RuP3O9 (P-1) by DFT-r2SCAN → root mean square displacement (RMSD) of O along the crystallographic a axis at 298 K 0.103 Å, rms vibrational amplitude of O in the b direction at 298 K 0.100 Å, rms vibrational amplitude of oxygen in the c direction at 298 K 0.099 Å
hexagonal Ga6Au3La2 (P-62m) by DFT-r2SCAN → Au-site Vzz 4.03 ×10²¹ V/m², EFG asymmetry parameter η at the Au site 0.61
monoclinic Ti2La2O5Se2 (C2/m) by DFT-r2SCAN → molar heat capacity at constant volume at 50 K 47 J/(mol K), molar heat capacity at constant volume at 100 K 119 J/(mol K), molar heat capacity at constant volume at 200 K 198 J/(mol K), molar heat capacity at constant volume at 298 K 231 J/(mol K), molar heat capacity at constant volume at 600 K 262 J/(mol K), molar heat capacity at constant volume at 1000 K 270 J/(mol K)
Tl2AuInBr6 (P1), 197Au Mössbauer spectrum by r2SCAN+rVV10 → nuclear quadrupole splitting of Au -3.57 mm/s, Au-site Vzz -33.3 ×10²¹ V/m², EFG asymmetry parameter η at the Au site 0.28
orthorhombic Al6Sr2O11 (Pnnm), free carriers (electrons) by HSE06 with spin–orbit coupling → thermoelectric power (TEP) at room temperature with doping of 1e+18 per cubic centimetre -387 uV/K, thermoelectric power (TEP) at room temperature with doping of 1e+19 per cubic centimetre -198 uV/K, thermoelectric power (TEP) at room temperature with doping of 1e+20 per cubic centimetre -60 uV/K
MnAu3Zn (P21/m) by r2SCAN with spin–orbit coupling → m_orb(Mn) for M ∥ b -0.008 Bohr magnetons, manganese orbital moment m_orb for the [1 0 0.26] spin direction -0.003 Bohr magnetons
trigonal Zn2Cu2Ca3P4 (P-3m1) by HSE06 with spin–orbit coupling → undoped electrical conductivity over relaxation time along the a axis at room temperature 1.6e-05 ×10¹⁸ per Ω m s, c-axis electrical conductivity per relaxation time σ/τ of the undoped material at room temperature 3.7e-06 ×10¹⁸ per Ω m s
tetragonal Zr3GeO8 (I-42m), antimony-for-germanium substitution, optimal growth conditions for forming the defect by r2SCAN with HSE06 band edges → ΔEf(q = +1) with the Fermi energy at the VBM -2.12 eV, ΔEf(q = 0) with the Fermi energy at the VBM 2.08 eV, ΔEf(q = -1) with the Fermi energy at the VBM 5.89 eV
orthorhombic Zn7P10 (Fdd2), free carriers (electrons) by HSE06 with spin–orbit coupling → highest power factor normalised by the relaxation time at 600 K 20 ×10¹⁰ W/(m K² s), highest power factor normalised by the relaxation time at 900 K 30 ×10¹⁰ W/(m K² s)
IrPd4Al5 (P4/mmm), 193Ir Mössbauer spectrum by DFT-r2SCAN → nuclear quadrupole splitting of Ir 0.06 mm/s
marcasite-type ruthenium diantimonide (Pnnm), structure from r2SCAN relaxation by G0W0 from HSE06 → theoretical Eg (direct) 0.91 eV; vs experiment: smallest direct gap = 0.79 eV (orthorhombic marcasite-type, single crystal, along c, infrared reflectivity)
rhombohedral CuPdSr6 (R-3) by DFT-r2SCAN → Sr-site Vzz -5.45 ×10²¹ V/m², EFG asymmetry parameter η at the Sr site 0.31, unsigned quadrupole coupling constant (QCC) of Sr 40.2 MHz, highest NQR transition frequency for Sr 6.65 MHz, Pd-site Vzz 1.35 ×10²¹ V/m², EFG asymmetry parameter η at the Pd site 0.00
rhombohedral Ga3IrCa2 (R-3m), Ir-193 Moessbauer spectrometry by DFT-r2SCAN → nuclear quadrupole splitting of Ir 0.48 mm/s, Ir-site Vzz 3.14 ×10²¹ V/m², EFG asymmetry parameter η at the Ir site 0.00
ZnGe0.643Si0.357As2 (I-42d), random alloy by DFT-HSE06 → theoretical bowing constant of the band gap 0.19 eV
orthorhombic Hf2CuLaN4 (Cmcm), magnesium-for-copper substitution, chemical potentials set by the host's decomposition products by r2SCAN with HSE06 band edges (remark: further charges may be stable) → formation energy with the Fermi level at midgap 0.52 eV
V3O7 (P21) by r2SCAN+U → electron density-of-states effective mass 1.4 m₀, conduction-band effective DOS at room temperature 4.3e+19 cm^-3, CB1–CB2 separation within the CBM spin channel 0.14 eV, ΔE from CBM to opposite-spin CBM 0.31 eV, effective mass (holes) 5.2 m₀, hole DOS effective mass 4.6 m₀
rhombohedral Sn4AuRh2 (R-3m), Au-197 Moessbauer spectrometry by DFT-r2SCAN → nuclear quadrupole splitting of Au -3.14 mm/s, Au-site Vzz -29.6 ×10²¹ V/m², EFG asymmetry parameter η at the Au site 0.00
tetragonal Ga16Co7Ti6 (I4/mmm) by DFT-r2SCAN → elastic constant C12 47.7 GPa, elastic constant C13 99.8 GPa
monoclinic ordered MnI1.5Br1.5 (Pm) by DFT-r2SCAN → magnetic ordering (Curie) temperature 86 K, magnetic transition temperature from mean-field theory (MFT) 118 K, ΘCW 118 K, magnon energy bandwidth 27 meV, spin-wave stiffness 82 meV Å², exchange stiffness A 1.1 pJ/m
monoclinic Ir2Co3 (C2/m) by DFT-r2SCAN → 1D u_rms(Co) at 0 K 0.040 Å, 1D u_rms(Ir) at 0 K 0.028 Å
beta-calcium tetraborate, carbon-for-oxygen substitution, 4b site (0.23, 0.86, 0.66), under growth conditions most favorable to the defect by r2SCAN with HSE06 band edges (remark: further charges may be stable) → ΔEf(q = +2) with the Fermi energy at the VBM -0.41 eV
tetragonal Sc3Si2 (P4/mbm) by DFT-r2SCAN → magnetic ordering (Curie) temperature 37 K
wurtzite GaN (P63mc), Ga on N's site by r2SCAN with HSE06 band edges → no. of unpaired electrons for defect charge +2 2
orthorhombic Pd2Te (Pnma) by DFT-r2SCAN → lowest plasmon excitation energy 15.19 eV